Compound  Symmetry  System  Method  Remark  Result  lab value
Nb3KO8  No. 63  S substituting for O (site 4 of 5), doped with 3.12% sulfur  vdW-DF-cx  -  calculated widest gap in the density of states around EF 1.742 eV; calculated HOMO-LUMO gap 1.742 eV  undoped Nb3KO8 (Cmcm): band gap = 3.7 eV (powder)
La4Ba2As3N2 (101)  No. 139  4.8-Å-thick slab  HISS  -  calculated band gap 0.00 eV  -
Al2Pd3Y  No. 194  neutral C in an interstitial position, cell size N_atoms = 36  r2SCAN  -  maximum host-atom displacement Δr_max 0.284 Å  -
GeSiO4  P-421m  (001) surface, 5.6 Å film  r2SCAN  -  mean NN distance 1.684 Å; vertical distance between the film's topmost and bottommost nuclei 5.599 Å; min. internuclear distance 1.662 Å  -
CuFrO  No. 63  -  r2SCAN  -  unit-cell parameter a 6.179 Å; unit cell dimension b 10.54 Å; length of lattice vector c 4.997 Å  -
CdMgSe2  No. 26  neutral Se monovacancy (site 2 of 2), cell size N_atoms = 32  DD-r²SCANH  -  calculated widest gap in the density of states around EF 3.305 eV; calculated HOMO-LUMO gap 3.305 eV  -
CoIrMo2 (110)  No. 123  5.7-Å-thick slab  PBEsol  -  surface energy per unit area 3.37 J m-2  -
Hf3RhCo2Al3  P-62m  (10-10) surface, 11.9 Å film  r²SCAN+rVV10  -  surface energy per unit area 2.61 J m-2  -
VScB4  No. 191  -  PET-OMAD-S (machine-learned potential)  -  lowest optical phonon frequency at Γ (imaginary shown as negative) 275.6 cm^-1  -
Ti12SnPb3  Imm2  -  PBEsol  -  average volume per atom 17.8 A^3/atom  -
Al4Ni3Rh (110)  No. 123  4.1-Å-thick slab  HSE06  -  calculated band gap 0.00 eV  -
ZnMgO2 (001)  No. 141  4.3-Å-thick slab  r2SCAN  -  CBM depth below vacuum 2.88 eV  -
CrIr7  Fm-3m  Ni substituting for Cr, 1 in 4  PBEsol+DMFT  -  largest screened d-shell local moment in the paramagnetic phase 1.053 μB; maximum short-time (τ = 0) d-shell moment 2.328 μB  -
HgPF6Br  -  In substituting for Hg in a sheet, 25% In  HSE06  doubtful  workfunction 7.57 eV  -
SnGaZr4C2  No. 187  -  PET-OMAD-S (machine-learned potential)  -  elastic tensor component C44 82.45 GPa; VRH Poisson's ratio 0.236; longitudinal sound velocity vl (polycrystalline) 5.694 km s⁻¹; polycrystalline transverse sound velocity 3.348 km s⁻¹; Debye temperature from elastic constants 429.2 K  -
Ti2HfC2N  No. 156  neutral antisite N on the C sublattice (next to 6 Ti), 54 atoms per supercell, pure elements as reference  r2SCAN  -  ΔEf -1.70 eV  -